Simulation summary

We ran HSEsol on a sheet of tetradymite-type Sb2SeTe2 [R-3m] (1 layer) and found that its calculated electronic band gap is 0.96 eV. Measurements on bulk Sb2SeTe2 (R-3m) find a band gap of 0.34 eV (296 K, optical transmission). We ran rev-vdW-DF2 on Sb replacing S (Sb<sub>S</sub>) (site 1 of 4) in Nb<sub>2</sub>WMoS<sub>8</sub> [P-6m2] (1/24 substitution) and found that its a-axis length is 3.226 Å, its c-axis length is 25.02 Å, its average of the 3 shortest interatomic distances from the doping site is 2.967 Å and its lattice volume change on a per-atom basis is 1.395 %. We ran DFT (LDA) on a 2D slab of GeSb<sub>2</sub>Te<sub>4</sub> [R3m] (1 monolayer) (remark: doubtful) and found that its ionization potential is 4.80 eV. When a neutral S-on-Ge antisite (next to 6 Se) in GeSSe [P-3m1] (54-atom cell, from the pure elements) is calculated with PBE+D3(BJ), the formation energy E<sub>f</sub> is 1.06 eV. We ran RPBE on a neutral Ge-site vacancy (V<sub>Ge</sub>) (site 1 of 3) in ordered Ge<sub>1.5</sub>Si<sub>1.5</sub>N<sub>4</sub> [Pm] (28-atom host supercell) and found that its total spin magnetic moment of the cell is 4 μB and its highest spin moment of any atom is 1.020 μB. When β-MnO2 [P42/mnm] is calculated with DFT-PBE, the density of states within about 0.4 eV of the Fermi energy is 0.237 states/eV per atom and the highest spin moment of any atom is 2.463 μB. When it is measured, the ordered moment is 2.34 μB (for Mn). We ran GFN1-xTB (tight binding) on Mo replacing W (Mo<sub>W</sub>) (next to 6 S) in WSeS [P3m1] (1/12 substitution) and found that its calculated max. energy gap near E<sub>F</sub> is 1.267 eV and its calculated energy separation between the highest filled and lowest empty states is 1.267 eV. When WSeS (R3m) is measured, the optical gap is 1.77 eV (film, 1 layer, 295 K, micro-photoluminescence peak). When a neutral As interstitial in lautite (CuAsS) [Pnma] (24-atom cell) is calculated with DFT-PBEsol (remark: doubtful), the density of states within about 0.4 eV of the Fermi energy is 0.198 states/eV per atom. We ran SevenNet-l3i5 (machine-learned potential) on DyLaCdZn [F-43m] (remark: without LO-TO splitting) and found that its top zone-centre optical mode is 104 cm⁻¹. We ran DFT-PBEsol on the orthorhombic WP<sub>2</sub> (010) surface (16.7 Å thin film) and found that its density of states within about 0.2 eV of the Fermi energy is 0.325 states/eV per atom. We ran DFT-PBE on InTaS2Se2 [P21/c] and found that its density of states within about 0.4 eV of the Fermi energy is 0.331 states/eV per atom. When the (11-20) surface of PtAs2 [P-3m1] (9.0 Å film) is calculated with DFT-PBE, the mean NN distance is 2.491 Å, the film thickness (nucleus to nucleus) is 7.008 Å and the shortest interatomic contact is 2.464 Å. When the (110) surface of MoB4 [Immm] (7.6 Å film) is calculated with MACE-MPA-0 (machine-learned potential), the surface energy is 2.17 J/m^2. When a neutral O-site vacancy (V<sub>O</sub>) (site 1 of 4) in Sr<sub>2</sub>Zr<sub>7</sub>O<sub>16</sub> [R-3] (25-atom cell, μ<sub>i</sub> = μ<sub>i</sub>(pure element)) is calculated with DFT-PBE (remark: doubtful: it includes the strain energy of another functional's geometry), the formation energy E<sub>f</sub> is 6.57 eV. We ran SevenNet-0 (machine-learned potential) on CdMgZn<sub>4</sub>Se<sub>6</sub> [P3m1] and found that its formation energy per atom is -0.78 eV per atom. We ran DFT-r2SCAN on ordered Ga<sub>0.625</sub>Al<sub>0.375</sub>N [P3m1] and found that its calculated max. energy gap near E<sub>F</sub> is 2.971 eV and its calculated energy separation between the highest filled and lowest empty states is 2.971 eV.